DFT results

Zr2Co3NiSi4 (P-4m2) / DFT (LDA) / ΔE<sub>f</sub> -0.91 eV per atom
HfZrSeO5 (Pm), -1% uniaxial strain along [010] / rev-vdW-DF2 / strain energy 1.212 meV per atom / longitudinal stress in uniaxial tension (+) or compression (−) -2.774 GPa
CrCo2Ge (P4/mmm) / DFT-PBEsol / ΔE<sub>f</sub> -0.08 eV per atom
CdZn5Se4Te2 (P31m) / DFT-HSE06 / volume 25.9 Å³/atom
cubic LaTiO3 (Pm-3m), at 16 GPa / DFT-HSE06 / computed band gap E<sub>g</sub> 0.00 eV [experimental value: LaTiO3 (orthorhombic perovskite, Pbnm, Pnma) at ambient pressure: band gap = 0.2 eV]
Ge<sub>2</sub>N<sub>2</sub>O (Cmc2<sub>1</sub>, No. 36), ε_[010] = +1%, uniaxial / PET-OMat-S (machine-learned potential) / volume 14.3 Å³/atom [experimental value: unstrained Ge2N2O (Cmc21): volume = 13.68 Å³/atom (diffraction)]
Mg<sub>2</sub>Cd<sub>3</sub>ZnS<sub>6</sub> (P2/m, No. 10) / DFT-r2SCAN / volumetric mass density 4.622 g/cm^3 / average nearest-neighbour interatomic distance 2.542 Å / a-axis length 6.574 Å / unit-cell parameter b 3.780 Å / c 9.304 Å / interaxial angle β in the conventional cell 90.48 °
MgGeO3 (P21/m) / LC-ωPBE / computed band gap E<sub>g</sub> 10.93 eV [experimental value: MgGeO3 (Pbca): optical gap = 5.68 eV (polycrystal, 295 K, diffuse reflectance)]
MgLa<sub>3</sub>Fe (Pm-3m, No. 221) / MACE-MPA-0 (machine-learned potential) / ΔE<sub>f</sub> -0.02 eV per atom
Mg5NiIn (P4/mmm) / DFT-HSE06 / computed band gap E<sub>g</sub> 0.00 eV
ordered Cd<sub>0.5</sub>Mg<sub>0.5</sub>Se (Cmc2<sub>1</sub>, No. 36) / DFT-r2SCAN / ΔE<sub>f</sub> -1.03 eV per atom
C<sub>3</sub>H<sub>3</sub>P<sub>7</sub>S<sub>3</sub> (P-1, No. 2) / optB88-vdW (remark: doubtful: it includes the strain energy of another functional's geometry) / ΔE<sub>f</sub> 0.15 eV per atom
FeCo<sub>2</sub>In (P4/mmm, No. 123) / DFT-PBEsol / magnetization M 1.27 μB/atom
MgZnGeO<sub>4</sub> (Cm, No. 8), cell parameters taken from MgZnHfO<sub>4</sub> / DFT-PBEsol (remark: doubtful: a control may not isolate what it is meant to, or may not be quite as described) / median optical excitation energy 7.479 eV
BaFeSbO<sub>6</sub> (P312, No. 149), alternating spin-up and spin-down (10-10) planes / OFR2 / magnetization M 0.00 μB/atom
O (P4<sub>2</sub>/mnm, No. 136), at 8 GPa / HSE06+D3 / largest single-site spin moment (m<sub>max</sub>) 0.830 Bohr magnetons / median optical excitation energy 17.51 eV